Simulation summary

crystal & space group & case & method & result & experiment \\
\hline
CuAl2-type dichromium boride & - & pressurized to 1.5 GPa & HSE06 & mean density of states in a window of roughly ±0.2 eV centred on EF 0.373 states/eV per atom & - \\
cubic Ga1 Ir7 & Fm3̄m & - & PBEsol & mean density of states in a window of roughly ±0.2 eV centred on EF 0.812 states/eV per atom; GH 189.1 GPa; VRH-averaged elastic modulus E 481.2 GPa; second-order elastic constant C11 540.3 GPa; second-order elastic constant C12 258.8 GPa; second-order elastic constant C44 230.4 GPa & - \\
tetragonal Ga1 Mn1 Ni6 & P4/mmm & uniaxially strained by -2.4% along [001] & rMS-RPBEl & mean density of states in a window of roughly ±0.2 eV centred on EF 0.583 states/eV per atom; spin polarization around the Fermi energy -21.26 %; maximum local spin moment 3.394 Bohr magnetons & - \\
InGa2BSb4 & R3m & at 2 GPa & mBEEF & mean density of states in a window of roughly ±0.2 eV centred on EF 0.061 states/eV per atom & - \\
rhombohedral ordered Si₀.₅Ge₀.₁Sn₀.₄ & R3m & +0.5% biaxial strain parallel to (101̄0) & PBEsol & mean density of states in a window of roughly ±0.2 eV centred on EF 0.027 states/eV per atom; energy difference ΔE with respect to the unstrained lattice 0.484 meV/atom; average of the two in-plane principal stresses (tension taken as positive) 0.654 GPa & - \\
orthorhombic Bi1 Ti1 Zr2 & Cmcm & uniaxially strained by -2.25% along [001] & r2SCAN & mean density of states in a window of roughly ±0.2 eV centred on EF 1.008 states/eV per atom & - \\
cubic double perovskite barium iron molybdate & - & -0.8% biaxial strain parallel to (110) & SOGGA & mean density of states in a window of roughly ±0.2 eV centred on EF 0.189 states/eV per atom; spin polarization around the Fermi energy -100 %; maximum local spin moment 3.704 Bohr magnetons & unstrained Ba2FeMoO6 (Fm-3m): ordered moment 4.1 μB (for Fe, 10 K, neutron powder diffraction) \\
tetragonal Mg1 Se2 Sn1 & P4/mmm & cell parameters taken from MgPbSe₂ & PBEsol & mean density of states in a window of roughly ±0.2 eV centred on EF 0.092 states/eV per atom & - \\
monoclinic Ni1 Pd1 Si4 Ta2 & Pm & - & LAK & mean density of states in a window of roughly ±0.2 eV centred on EF 0.360 states/eV per atom & - \\
Rh8Ge & I4/mmm & -3% biaxial strain in the (110) plane & HSE06 & mean density of states in a window of roughly ±0.2 eV centred on EF 0.942 states/eV per atom & - \\
monoclinic Mo1 Ru2 & C2/m & uniaxially strained by +2% along [100] & r²SCAN+rVV10 & mean density of states in a window of roughly ±0.2 eV centred on EF 0.794 states/eV per atom & - \\
hexagonal O6 Ti1 W2 & P6̄m2 & - & r²SCAN+rVV10 & mean density of states in a window of roughly ±0.2 eV centred on EF 0.200 states/eV per atom & - \\
rhombohedral Cu1 Ni1 Y1 Zn1 & R3m & - & optB88-vdW & mean density of states in a window of roughly ±0.2 eV centred on EF 0.568 states/eV per atom; average Fermi velocity 5.123 10⁵ m/s & - \\
monoclinic Al2 Ba3 In4 & C2/m & pressurized to 3 GPa & HSE06 & mean density of states in a window of roughly ±0.2 eV centred on EF 0.362 states/eV per atom & - \\
tetragonal Nb4 Ti1 & I4/m & - & LAK & mean density of states in a window of roughly ±0.2 eV centred on EF 1.429 states/eV per atom & - \\
monoclinic Al4 Cu1 Ru1 & C2/m & - & WC & mean density of states in a window of roughly ±0.2 eV centred on EF 0.222 states/eV per atom & - \\